compound  space group  case  method  remark  result  lab value
SnSi7  P-43m  -  DFT (LDA)  -  V/N 21 Å^3/atom  -
Sn4Si4C5Ge3  Pm  -  PET-OMat-S (machine-learned potential)  -  V/N 17 Å^3/atom  -
TiCoNi2Al2  Amm2, #38  -  PET-OMat-S (machine-learned potential)  -  GH 73.27 GPa; Young's modulus (Voigt–Reuss–Hill average) 190.2 GPa; νH 0.298; polycrystalline longitudinal elastic wave velocity vl 6.451 km s⁻¹; isotropic aggregate VS 3.459 km s⁻¹; θD from elastic constants 494.6 K  -
Al3NPSb  Cm, #8  uniaxial strain ε = +1% along [100]  PET-MAD-S 1.6 (machine-learned potential)  -  elastic strain energy 0.919 meV/atom; longitudinal stress in uniaxial tension (+) or compression (−) 1.585 GPa  -
SiSn  P6_3mc, #186  -  GW (G0W0@PBE)  -  calculated bandgap 0.6 eV  -
ScMg2  I4_1/amd, #141  -  DFT-PBE  -  electronic density of states near the Fermi level (within about 0.4 eV) 0.869 states/eV per atom  -
In  C2/m  -  DFT-PBE  -  closest interatomic contact involving indium 3.128 Å  -
Hf2Si4C5  R-3m, #166  -  rVV10  -  V/N 12 Å^3/atom  -
PbSnSSe  P-6m2  at 2 GPa  MS2  doubtful: the gap is so narrow that the bands may be crossed or inverted  calculated minimum direct band gap 0.838 eV  -
Sc4GaN5  R-3m, #166  constrained to the Sc4InN5 lattice  DFT-PBEsol  -  lowest q = 0 optical phonon frequency ν_opt (minus sign if imaginary) 75.26 cm-1  -
Cd2SSe  P3m1, #156  uniaxial strain ε = +0.5% along [11-20]  DFT-PBEsol  -  harmonic average of the effective mass of holes over crystal directions 0.231 mₑ; elastic strain energy 0.074 meV/atom; longitudinal stress in uniaxial tension (+) or compression (−) 0.230 GPa  -
W3TiS3Se5  P3m1  -  GFN1-xTB (tight binding)  -  V/N 18 Å^3/atom  -
InGaAsSb  Cm  +3% biaxial strain in the (010) plane, other dimensions held  PET-OMat-S (machine-learned potential)  -  elastic strain energy 16.84 meV/atom; ⟨σ∥⟩ (tension positive) 2.807 GPa  -
2H-SiC  P63mc  started as wurtzite  DFT (LDA)  doubtful: it includes the strain energy of another functional's geometry  E − E(P3m1) -772.9 meV/atom  -
ZrTa2W2Cr  C2/m, #12  -  PET-OMat-S (machine-learned potential)  -  GH 71.52 GPa; Young's modulus (Voigt–Reuss–Hill average) 192.5 GPa  -
ZrPt2Si3  Pmc2_1, #26  -  optB88-vdW  doubtful: it includes the strain energy of another functional's geometry  E_f -0.6 eV/atom  -
Li2TaNbO6  R3, #146  -  HSE06@PBE  -  calculated minimum direct band gap 5.508 eV  -
CoVAsO6  Cc  -  SevenNet-l3i5 (machine-learned potential)  -  V/N 14 Å^3/atom  -
tetragonal AgO  -  (100) biaxial strain, ε = -1.5%  DFT-PBEsol  -  cell parameter along the c axis 9.095 Å; crystallographic density Dx 7.888 g/cm^3; average nearest-neighbor distance 2.046 Å; shortest O–X distance (X in the first shell) 2.026 Å; distance from O to its farthest first-shell neighbor 2.106 Å; strain component in the direction normal to (100) 2.110 %  unstrained AgO (I41/a): a = 6.833, c = 9.122 Å (diffraction); unstrained AgO (P21/c): density 7.483 g/cm³ (298 K)
SrAl2SnO6  P4/mmm, #123  -  rigid-ion Morse (force field)  -  lowest q = 0 optical phonon frequency ν_opt (minus sign if imaginary) -139.6 cm-1  -
La3FeAl2O9  Cmmm  +4.5% biaxial strain in the (001) plane, other dimensions held  DFT-PBEsol  -  electronic density of states near the Fermi level (within about 0.4 eV) 0.158 states/eV per atom; near-EF spin polarization -65.78 %; largest on-site spin moment 3.385 Bohr magnetons; ⟨σ∥⟩ (tension positive) 13.22 GPa  -
LiAgO  I4/mmm  -  hybrid DFT (HSE06)  -  calculated bandgap 2.3 eV  -
CdZn3O4  Cm  -2% biaxial strain in the (100) plane  DFT-PBEsol  doubtful: the gap is so narrow that the bands may be inverted  CBM effective mass 0.06 mₑ  -
HfTi2VO8  P2, #3  -  DFT-PBE  -  magnetic moment 0.1 Bohr magnetons per atom  -
TiMo2SiC4  P3m1, #156  ordered, space group P3m1, 30% unlike pairs  optB86b-vdW  doubtful: it includes the strain energy of another functional's geometry  relative energy taking the P3m1 atomic ordering with 20% unlike-species pairs as zero 21.00 meV/atom  -
4H-ZnS  -  initial space group P63mc  DFT-PBE  -  V/N 20 Å^3/atom  volume 19.81 Å³/atom (4-layer polytype, diffraction)
beta-PtO2  Pnnm  +1.2% biaxial strain in the (001) plane  PET-OMat-S (machine-learned potential)  -  V/N 11 Å^3/atom  -
Fe2OF3  Cmcm, #63  (001) biaxial strain, ε = +1%  DFT-PBE  not the ground state; doubtful  electronic density of states near the Fermi level (within about 0.4 eV) 0.677 states/eV per atom; near-EF spin polarization -83.28 %  -
Ga2Al3Sb5  Cm, #8  under biaxial strain of -4.5% in the (001) plane, other dimensions fixed  PBEsol+D3  -  harmonic average of the effective mass of holes over crystal directions 0.144 mₑ  -
M'-YTaO4  P2/c  +0.5% biaxial strain in the (100) plane  PET-MAD-S 1.6+D3(BJ) (machine-learned potential)  -  V/N 12 Å^3/atom  unstrained YTaO4 (P2/c): volume 12.25 Å³/atom (diffraction)
beta-Si3N4  P63/m  -0.75% biaxial strain in the (10-10) plane  WC  -  calculated bandgap 4.2 eV  unstrained Si3N4 (amorphous): band gap 5.0 eV (approximate value)
BeHg2Zn  P2_1, #4  uniaxial strain ε = -0.5% along [001]  DFT-PBEsol  -  V/N 18 Å^3/atom  -